Simulation summary

DFT (PBEsol) run on Ta₆PtPd in #123 finished: calculated band gap Eg = 0.00 eV
HSE06+D3(BJ) run on K₂CuLaCl₆ in #225, at 8 GPa finished: calculated band gap Eg = 3.91 eV
DFT (PBE) run on Cr4ZnSiC2 in P-6m2, -0.8% biaxial strain in the (0001) plane finished: calculated band gap Eg = 0.00 eV
PBE+D3(BJ) run on Ga₂AlB₃P₆ in #156 finished: calculated band gap Eg = 0.00 eV
DFT (PBEsol) run on ordered Ta₀.₂₅Nb₀.₇₅P in #5, uniaxial strain ε = -1% along [100] finished: calculated band gap Eg = 0.00 eV
DFT-LDA run on BiSbTe2 in P3m1 finished: calculated band gap Eg = 0.00 eV
DFT (PBEsol) run on BaTiO3 in Pm-3m, on the lattice of PbTiO3 finished: calculated band gap Eg = 1.81 eV; vs expt.: unstrained BaTiO3 (Pm-3m): band gap = 3.41 eV (thermal gap from high-temperature equilibrium conductivity (above 600 C), conductivity minimum vs PO2)
r2SCAN meta-GGA run on TaNbAl6 in C2/m finished: calculated band gap Eg = 0.00 eV
PBE0@PBE run on SnGeO4 in Pmmm finished: calculated band gap Eg = 2.83 eV
DFT (PBEsol) run on GeScSbSe₄ in #119, uniaxial strain ε = +1.2% along [001] (remark: doubtful: the gap is so narrow that the bands may be crossed or inverted) finished: calculated band gap Eg = 0.02 eV
vdW-DF-C09 run on TaMo₃S₈ in #44, uniaxial strain ε = -1% along [010] finished: calculated band gap Eg = 0.00 eV
HSE06 hybrid DFT run on Pb₂ScNbO₆ in #25 finished: calculated band gap Eg = 3.40 eV; vs expt.: Pb2ScNbO6 (alloy, Pm-3m): band gap = 3.2 eV (optical absorption edge)
PBE+D3(BJ) run on Nb₂Mo₂S₅Se₃ in #156, (0001)-plane biaxial strain: +2.4%, cell clamped out of plane finished: calculated band gap Eg = 0.00 eV
DFT (PBEsol) run on NbP in #109, uniaxial strain ε = -1.6% along [110] finished: calculated band gap Eg = 0.00 eV; vs expt.: unstrained NbP (non-centrosymmetric tetragonal, I41md): band gap = 0 eV (metallic, no gap)
DFT (PBE) run on Mg₂CdZnSe₄ in #123, -0.75% biaxial strain parallel to (110) finished: calculated band gap Eg = 0.00 eV
r2SCAN meta-GGA run on KNbS₃ in #160 (remark: doubtful) finished: calculated band gap Eg = 0.69 eV